Calculated properties

At the r2SCAN level, Co4PtNi3 (R3m) shows an E_form of 0.0 eV/atom.
According to r2SCAN, a Cu2ZrS3(1 1 0) slab (C2/m) (film thickness 10.9 Å) has an electron affinity χ of 4.6 eV.
At the r2SCAN+rVV10 level, N on the O site (N_O) (4-fold site) in KSbP2O8 (R-3) (substituted fraction x = 1/32) shows a net spin magnetization integrated over the cell of 1 μ_B and a largest atomic spin magnetic moment of 0.567 μ_B.
According to PBEsol, the (010) surface of RuAsSe (P21/c) (9.1 Å film) has a specific surface energy of 1.3 J/m^2.
At the PBEsol level, a Ca5Mg4Y(1 1 0) slab (P4/mmm) (film thickness 8.2 Å) shows a specific surface energy of 0.6 J/m^2.
According to rev-vdW-DF2, MnNiSe2S2 (Cm) has a ρ_calc of 5.319 g/cm^3, a mean nearest-neighbour (NN) spacing of 2.328 Å, an a-axis length of 11.80 Å, a unit-cell parameter b of 3.432 Å, a unit-cell parameter c of 5.987 Å and a conventional-cell β of 120.2 degrees.
At the PBEsol level, the (100) surface of MoCoNi2 (I4/mmm) (5.2 Å film) shows a specific surface energy of 3.1 J/m^2.
At the HSEsol level, a thin film exposing the (110) face of AuCu2Zn (film thickness ca. 9 Å, Miller indices {101} in the underlying tetragonal lattice, Hg substitution at the outermost Au positions) (remark: doubtful) shows an electron work function of 4.7 eV.
According to r2SCAN+rVV10, Au2Cu2SnBi (I4mm) has a volume per atom of 19 Å3/atom.
At the r2SCAN level, Sc2MnRh3 (P-3m1) shows a volume per atom of 16 Å3/atom.
At the PBEsol level, an AgCuSb(1 0 0) slab (P4/nmm) (film thickness 12.5 Å) shows an electron work function of 4.7 eV.
At the r2SCAN level, a NaCu4S4(11-20) slab (P-3m1) (film thickness 3.8 Å) shows an electron work function of 4.3 eV.
According to r2SCAN, a RhAuIn4(1 0 1) slab (P4/mmm) (film thickness 7.4 Å) has a specific surface energy of 0.8 J/m^2.
At the r2SCAN+D3(BJ)+SOC level, Bi on the Sb site (Bi_Sb) in ordered ScAs0.5Sb0.5 (P63/mmc) (substituted fraction x = 1/8) (remark: doubtful: it includes the strain energy of another functional's geometry) shows a substitution energy of 0.6 eV.
According to MACE-MPA-0 (machine-learned potential), a β-osmium tetraphosphide(0 0 1) slab (film thickness 4.7 Å) has a specific surface energy of 1.4 J/m^2.
At the PET-MAD-S 1.6 (machine-learned potential) level, Se on the P site (Se_P) in Ca5SbP2 (Fmmm) (substituted fraction x = 1/8) shows a substitution energy of -1.1 eV.
At the PBEsol level, the (110) surface of Ag2Cu (Fmmm) (7.6 Å film) shows an electron work function of 4.3 eV.
At the PBEsol level, Sn on the Al site (Sn_Al) (site 2 of 2) in KAlS2 (C2) (substituted fraction x = 1/8) shows a calculated largest gap near EF of 1.903 eV and a calculated highest occupied to lowest unoccupied eigenvalue gap of 0.292 eV.
At the N12 level, a neutral Pd vacancy in ScPdGa4 (P21/m) (24-atom cell, from the pure elements) (remark: doubtful: it includes the strain energy of another functional's geometry) shows a formation enthalpy of 1.8 eV.
According to r2SCAN+D3(BJ), Pb on the Ti site (Pb_Ti) in TiBrI2 (Amm2) (substituted fraction x = 1/8) has an a-axis length of 6.547 Å, a unit-cell parameter b of 11.99 Å, a doped-site bond distance d_avg, averaged over the 7 nearest neighbours of 3.145 Å and a relative change in volume per atom of 4.289 %.
At the PET-OMat-S (machine-learned potential) level, a BaIn2Te4(1 0 0) slab (P4/nbm) (film thickness 12.7 Å) shows a specific surface energy of 0.1 J/m^2.
According to r2SCAN, V2Ru3Zn (P4/mmm) has an a-axis length of 2.993 Å and a unit-cell parameter c of 8.953 Å.
According to HSE06, FeVO4 (iron vanadate) (Pnc2) (remark: not the ground state) has a calculated largest gap near EF of 2.336 eV, a calculated highest occupied to lowest unoccupied eigenvalue gap of 2.336 eV and a largest atomic spin magnetic moment of 4.154 μ_B. In the lab, FeVO4 (P-1) shows an ordered moment of 4.51 μB (for Fe, the largest of three sites, along the ellipse's major axis, at 2 K, by neutron diffraction). In the lab, FeVO4 (phase I, P-1) shows a band gap of 2.1 eV.
At the r2SCAN level, the (100) surface of Fe2Al (I4/mmm) (4.3 Å film) shows a mean nearest-neighbour (NN) spacing of 2.465 Å, a film thickness (nucleus to nucleus) of 2.997 Å and a minimum atomic pair distance r_min of 2.412 Å.